Simulation summary

r2SCAN+U+rVV10 run on CoRe2O8 in P-3m1 (remark: has imaginary modes; without LO-TO splitting) finished: maximum zone-center phonon frequency (no LO-TO splitting) = 1040 cm^-1
r2SCAN+rVV10 run on ordered Mg₀.₅Hg₀.₅Se in Cm (remark: without LO-TO splitting) finished: maximum zone-center phonon frequency (no LO-TO splitting) = 295 cm^-1
r2SCAN run on Ga₃O₃(PO₄) in R3m (remark: without LO-TO splitting) finished: maximum zone-center phonon frequency (no LO-TO splitting) = 1136 cm^-1
r2SCAN run on Cu₄O(PO₄)₂ in P1̄ (remark: without LO-TO splitting) finished: maximum zone-center phonon frequency (no LO-TO splitting) = 1095 cm^-1
PBEsol+U run on double perovskite Ba₂CoWO₆ (remark: without LO-TO splitting) finished: maximum zone-center phonon frequency (no LO-TO splitting) = 806 cm^-1; vs observed: highest zone-centre phonon = 800 cm⁻¹ (powder, Raman)
r2SCAN run on CaCu₂O₃ in Cmmm (remark: without LO-TO splitting) finished: maximum zone-center phonon frequency (no LO-TO splitting) = 633 cm^-1
r2SCAN run on Zn3MnSe4 in I-42m (remark: without LO-TO splitting) finished: maximum zone-center phonon frequency (no LO-TO splitting) = 230 cm^-1
r2SCAN run on CuSiF₆ in P1̄ (remark: without LO-TO splitting) finished: maximum zone-center phonon frequency (no LO-TO splitting) = 801 cm^-1
r2SCAN run on Ba2GaNbO6 in Fm-3m (remark: without LO-TO splitting) finished: maximum zone-center phonon frequency (no LO-TO splitting) = 769 cm^-1
r2SCAN run on Ca₅CuO₆ in C2/m (remark: has imaginary modes; without LO-TO splitting) finished: maximum zone-center phonon frequency (no LO-TO splitting) = 499 cm^-1
r2SCAN+rVV10 run on ZrTeSe4 in P2/m (remark: without LO-TO splitting) finished: maximum zone-center phonon frequency (no LO-TO splitting) = 240 cm^-1
r2SCAN+rVV10 run on Cs₃SbO₃ in P2₁3 (remark: without LO-TO splitting) finished: maximum zone-center phonon frequency (no LO-TO splitting) = 664 cm^-1
r2SCAN+rVV10 run on Sr₄N₂Te in Cmcm (remark: has imaginary modes; without LO-TO splitting) finished: maximum zone-center phonon frequency (no LO-TO splitting) = 439 cm^-1
r2SCAN run on YTiGe in I4/mmm (remark: without LO-TO splitting) finished: maximum zone-center phonon frequency (no LO-TO splitting) = 251 cm^-1
r2SCAN run on LiScGe₂O₆ in P2₁/c (remark: without LO-TO splitting) finished: maximum zone-center phonon frequency (no LO-TO splitting) = 939 cm^-1
r2SCAN run on Na₃RuO₄ in C2/m (remark: without LO-TO splitting) finished: maximum zone-center phonon frequency (no LO-TO splitting) = 715 cm^-1
r2SCAN+rVV10 run on WMo₂S₆ in P6̄m2 (remark: without LO-TO splitting) finished: maximum zone-center phonon frequency (no LO-TO splitting) = 473 cm^-1
r2SCAN run on Be2PN3 in Cmc21 (remark: without LO-TO splitting) finished: maximum zone-center phonon frequency (no LO-TO splitting) = 1025 cm^-1
r2SCAN+U run on YAgNiF₆ in P3̄1c (remark: has imaginary modes; without LO-TO splitting) finished: maximum zone-center phonon frequency (no LO-TO splitting) = 462 cm^-1
r2SCAN+rVV10 run on Rb₂AgRhCl₆ in Fm3̄m (remark: has imaginary modes; without LO-TO splitting) finished: maximum zone-center phonon frequency (no LO-TO splitting) = 325 cm^-1
r2SCAN run on Na3Ga(HPO4)(PO4)(OH) in C2/m (remark: without LO-TO splitting) finished: maximum zone-center phonon frequency (no LO-TO splitting) = 3759 cm^-1
r2SCAN run on half-Heusler ZrPdSn (remark: without LO-TO splitting) finished: maximum zone-center phonon frequency (no LO-TO splitting) = 195 cm^-1
r2SCAN+U run on Sr₃ZrV₂O₉ in C2 (remark: without LO-TO splitting) finished: maximum zone-center phonon frequency (no LO-TO splitting) = 843 cm^-1
r2SCAN run on Hf(AsO₄)F in C2/m (remark: without LO-TO splitting) finished: maximum zone-center phonon frequency (no LO-TO splitting) = 970 cm^-1
r2SCAN+rVV10 run on BiInTe₃ in P2₁/m (remark: without LO-TO splitting) finished: maximum zone-center phonon frequency (no LO-TO splitting) = 209 cm^-1
r2SCAN+U run on Bi₄FeAl₇O₁₈ in P2 (remark: without LO-TO splitting) finished: maximum zone-center phonon frequency (no LO-TO splitting) = 929 cm^-1
r2SCAN run on MgPdPt₂O₆ in Cmmm (remark: without LO-TO splitting) finished: maximum zone-center phonon frequency (no LO-TO splitting) = 730 cm^-1
r2SCAN run on Zr2(PO4)2(SO4) in Cc (remark: without LO-TO splitting) finished: maximum zone-center phonon frequency (no LO-TO splitting) = 1260 cm^-1
r2SCAN run on Ac₂O₂Se in P3̄m1 (remark: without LO-TO splitting) finished: maximum zone-center phonon frequency (no LO-TO splitting) = 374 cm^-1
r2SCAN+rVV10 run on C₅H₁₂CuIN₂S in P1̄ (remark: without LO-TO splitting) finished: maximum zone-center phonon frequency (no LO-TO splitting) = 3158 cm^-1
r2SCAN run on Ba3Rh(BO3)3 in R-3 (remark: without LO-TO splitting) finished: maximum zone-center phonon frequency (no LO-TO splitting) = 1281 cm^-1
r2SCAN+U run on CuCoFeF₆ in P4₂nm (remark: without LO-TO splitting) finished: maximum zone-center phonon frequency (no LO-TO splitting) = 503 cm^-1